Simulation summary

| Crystal | Symmetry | System | Functional | Mean atomic volume [Å^3/atom] | observed |
|---|---|---|---|---|---|
| monoclinic KCu<sub>3</sub>O<sub>2</sub> | #3 | - | r²SCAN | 15.6 | - |
| tetragonal MgInAlTe<sub>4</sub> | #82 | - | HSE06 | 34.8 | - |
| Nb2Pd | Fmmm | +1% biaxial strain in the (100) plane | OFR2 | 16.6 | - |
| wurtzite magnesium selenide | #186 | biaxially strained by -1.5% in the (10-10) plane | BLYP | 27.8 | - |
| rhombohedral Cd<sub>3</sub>Sb<sub>2</sub>S<sub>4</sub>Te<sub>2</sub> | #166 | - | r²SCAN+rVV10 | 24.4 | - |
| cubic ZrV<sub>4</sub>W | #216 | external pressure of 9 GPa | r²SCAN+rVV10 | 14.4 | - |
| Na4BaAs2 | R-3m | - | HSE06 | 27.0 | - |
| Nb2NiSi2 | Immm | - | MACE-MPA-0 (machine-learned potential) | 14.2 | - |
| rhombohedral NaAlS<sub>2</sub> | #166 | - | PET-OMAD-S (machine-learned potential) | 17.8 | - |
| orthorhombic GaAl<sub>2</sub>BP<sub>4</sub> | #25 | - | BEEF-vdW | 18.4 | - |
| tetragonal MgBeSe<sub>2</sub> | #115 | - | PET-OMAD-S (machine-learned potential) | 21.2 | - |
| rhombohedral Nb<sub>2</sub>NiAl<sub>3</sub> | #166 | - | r²SCAN+rVV10 | 14.7 | - |
| B19 TiPd | #51 | - | r²SCAN | 15.4 | TiPd (Pm-3m): volume = 16.08 Å³/atom (diffraction) |
| cubic MgIrSb | #216 | - | HISS | 19.7 | - |
| Cu6SeS3 | R3 | - | vdW-DF3-opt2 | 15.3 | - |
| orthorhombic VCr<sub>3</sub>W<sub>2</sub> | #38 | - | r²SCAN | 13.2 | - |
| tetragonal TiFe<sub>2</sub>Cr | #123 | - | WC | 11.8 | - |
| orthorhombic gallium(III) selenide | - | - | PET-MAD-S 1.6 (machine-learned potential) | 25.3 | Ga2Se3 (Cc): volume = 24.56 Å³/atom (diffraction) |
| orthorhombic ScInCaSe<sub>3</sub> | #63 | - | PBEsol | 26.1 | - |
| trigonal YSc<sub>3</sub>C<sub>2</sub>Se<sub>2</sub> | #156 | - | r²SCAN | 17.3 | - |
| tetragonal Ti<sub>3</sub>Ge | #139 | - | PET-OMat-S (machine-learned potential) | 16.2 | - |
| PbTiO3 | R3m | - | r²SCAN | 12.5 | PbTiO3 (P4mm): volume = 12.68 Å³/atom (298 K, diffraction) |
| orthorhombic CdHg<sub>3</sub>Se<sub>2</sub>Te<sub>2</sub> | #35 | - | r²SCAN | 32.4 | - |
| monoclinic NbNiPt | #15 | biaxially strained by +3% in the (001) plane | r²SCAN | 15.0 | - |
| cubic LiNbOsSn | #216 | - | HSE06 | 15.6 | - |
| Ge3Si11 | R3m | - | r²SCAN | 20.6 | - |
| cubic NbIrSi | #216 | - | PBE0+SOC | 17.1 | NbIrSi (Pnma): volume = 14.76 Å³/atom (diffraction) |
| zinc-blende ZnSe | F-43m | +0.75% uniaxial strain along [110] | r²SCAN | 22.8 | unstrained ZnSe (F-43m): volume = 22.76 Å³/atom (diffraction) |
| orthorhombic WRh | #51 | biaxially strained by +2.4% in the (010) plane | r²SCAN+SOC | 15.2 | - |
| orthorhombic Mg<sub>3</sub>Hf<sub>3</sub>NiPd<sub>5</sub> | #35 | external pressure of 16 GPa | PBEsol | 14.8 | - |
| tetragonal YAu<sub>2</sub> | #139 | - | r²SCAN | 20.9 | - |
| trigonal KNaHfF<sub>6</sub> | #149 | - | r²SCAN | 17.5 | - |